Computed values

Task: estimate the G0W0 with spin-orbit coupling result for BiCaO2Cl [Cmcm].
Answer: calculated VBM–CBM gap 5.08 eV

Q: What does r²SCAN+D4 give for CdHgSbBr [Pmma]?
A: The calculated VBM–CBM gap is 1.32 eV.

Q: What does DD-r²SCANH with spin-orbit coupling give for AuKTe [Pmma]?
A: The calculated VBM–CBM gap is 2.64 eV.

Task: estimate the DFT-HSE06 result for ScI3 [R-3].
Answer: calculated VBM–CBM gap 2.97 eV

Q: What does DFT-HSE06 give for Cs2TeSeS [Cc]?
A: The calculated VBM–CBM gap is 1.81 eV.

Task: estimate the DFT-HSE06 result for Sr2GeP4 [I-42d].
Answer: calculated VBM–CBM gap 1.30 eV

Task: estimate the DFT-HSE06 result for ThCe2O6 [Immm].
Answer: calculated VBM–CBM gap 3.46 eV

Task: estimate the DFT-r2SCAN result for Ti2ScNaO6 [P21/m].
Answer: calculated VBM–CBM gap 2.78 eV

Task: estimate the DFT-HSE06 result for Sr3Mn4Hg2P6 [C2/m].
Answer: calculated VBM–CBM gap 1.23 eV

Q: What does DFT-HSE06 give for PbZnBO3I [P3]?
A: The calculated VBM–CBM gap is 4.52 eV.

Task: estimate the DD-RSH-CAM result for BeF2 [I-43m].
Answer: calculated VBM–CBM gap 16.50 eV

Task: estimate the DFT-r2SCAN result for ScLiF4 [I41/a].
Answer: calculated VBM–CBM gap 7.00 eV

Task: estimate the DFT-HSE06 result for Sn2KCl5 [I4/mcm].
Answer: calculated VBM–CBM gap 3.74 eV

Q: What does DFT-HSE06 give for SnNa4S4 [P-421c]?
A: The calculated VBM–CBM gap is 3.21 eV.
In the lab, SnNa4S4 (tetragonal, second modification) shows a band gap of 3.25 eV.

Task: estimate the GW (G₀W₀@r²SCAN) result for RbTiO2(OH) [Ama2].
Answer: calculated VBM–CBM gap 6.39 eV

Q: What does GW (G₀W₀@r²SCAN) give for NaMgSb [P4/nmm]?
A: The calculated VBM–CBM gap is 2.12 eV.

Q: What does DFT-HSE06 give for K2HfAs6O12 [R-3]?
A: The calculated VBM–CBM gap is 4.55 eV.

Task: estimate the optB86b-vdW result for SnO [Pca21].
Answer: calculated VBM–CBM gap 1.72 eV
Measurements on SnO (P4/nmm) find a band gap of 0.7 eV (indirect, optical absorption).

Q: What does DFT-HSE06 give for ZrPa2PbO8 [I-4]?
A: The calculated VBM–CBM gap is 2.67 eV.

Task: estimate the DD-r²SCANH with spin-orbit coupling result for ordered Na0.5Li0.5TaN2 [R-3m].
Answer: calculated VBM–CBM gap 2.26 eV

Task: estimate the r²SCAN+rVV10 result for CuLi2Sb [F-43m].
Answer: calculated VBM–CBM gap 0.74 eV

Q: What does DFT-r2SCAN give for ordered K0.5Na0.5TaO3 [R3m]?
A: The calculated VBM–CBM gap is 2.79 eV.

Q: What does DFT-HSE06 give for BaHI [P4/nmm]?
A: The calculated VBM–CBM gap is 3.56 eV.

Q: What does DFT-HSE06 give for sulvanite-type Cu3TaSe4 [P-43m]?
A: The calculated VBM–CBM gap is 2.43 eV.
In the lab, it shows a band gap of 2.36 eV (powder, optical measurement).